{"compound": "orthorhombic Ti5VNiPd", "space_group": "Pmm2, #25", "method": "rMS-RPBEl", "volume [Å³/atom]": 15.2}
{"compound": "trigonal Zr3Nb2MoN6", "space_group": "P3m1, #156", "method": "GGA-PBEsol", "formation energy [eV/atom]": -1.38}
{"compound": "layered alpha-lithium aluminate", "method": "r²SCAN", "formation energy [eV/atom]": -3.04, "experimental value": "LiAlO2 (P41212): formation enthalpy -1190 kJ/mol (298 K, Kubaschewski's thermochemical tables)"}
{"compound": "Sr3BaS4", "space_group": "Cmmm", "method": "GGA-PBEsol", "formation energy [eV/atom]": -2.18}
{"compound": "trigonal Cu2HfP2", "space_group": "P-3m1, #164", "system": "external pressure of 2 GPa", "method": "HSE", "lowest optical phonon at the zone centre (negative if imaginary) [cm⁻¹]": 110.4}
{"compound": "KLuSe2", "space_group": "P-3m1", "method": "r2SCAN+D3(BJ)", "lowest optical phonon at the zone centre (negative if imaginary) [cm⁻¹]": 85.48, "mean electronic relative permittivity": 5.021, "long-wavelength refractive index (mean over directions)": 2.241, "birefringence (extraordinary less ordinary index)": -0.289}
{"compound": "rhombohedral germanium phosphide (GeP)", "space_group": "R-3m, #166", "system": "constrained to the SiP lattice", "method": "rev-vdW-DF2", "density of states within about 0.2 eV of the Fermi level [states/eV per atom]": 0.077}
{"compound": "cubic HfPtCuZn", "space_group": "F-43m, #216", "method": "HSE", "density of states within about 0.2 eV of the Fermi level [states/eV per atom]": 0.467, "mean Fermi velocity [10⁵ m/s]": 5.726, "shear modulus (Hill average) [GPa]": 27.83, "Young's modulus (Hill average) [GPa]": 78.86, "elastic constant C11 [GPa]": 177.9, "elastic constant C12 [GPa]": 148.2}
{"compound": "NiCo2Ge2", "space_group": "P3m1", "method": "PET-OMat-S (machine-learned potential)", "bulk modulus [GPa]": 166}
{"compound": "rhombohedral LaFClI", "space_group": "R3m, #160", "method": "LDA", "remark": "doubtful", "electron effective mass [m_e]": 3.62}
{"compound": "tetragonal ordered Zn0.5Cd0.5At2", "space_group": "I-4, #82", "system": "1/1 superlattice", "method": "PET-MAD-S 1.6 (machine-learned potential)", "elastic Debye temperature [K]": 82.56}
{"compound": "monoclinic Zr3Ti6CN2", "space_group": "C2/m, #12", "system": "biaxial ε_∥ = +2.4%, (001) plane", "method": "r²SCAN", "lowest optical phonon at the zone centre (negative if imaginary) [cm⁻¹]": 114.2}
{"compound": "PoAlGaSe4", "space_group": "I-4", "method": "PET-MAD-S 1.6 (machine-learned potential)", "shear modulus (Hill average) [GPa]": 19.59, "Young's modulus (Hill average) [GPa]": 45.43, "elastic constant C11 [GPa]": 46.11, "elastic constant C12 [GPa]": -3.15, "elastic constant C13 [GPa]": 13.26, "elastic constant C33 [GPa]": 76.70}
{"compound": "Ba2CaSi6", "space_group": "R-3", "method": "LAK", "remark": "doubtful: it includes the strain energy of another functional's geometry", "formation energy [eV/atom]": -0.29}
{"compound": "tetragonal CuSiP2", "space_group": "I-42d, #122", "method": "HSE", "volume [Å³/atom]": 17.9}
{"compound": "trigonal CsRb2At3", "space_group": "P-3m1, #164", "system": "biaxial ε_∥ = +0.5%, (0001) plane", "method": "AM05", "energy relative to the unstrained cell [meV/atom]": 0.064, "mean in-plane stress, positive in tension [GPa]": 0.051}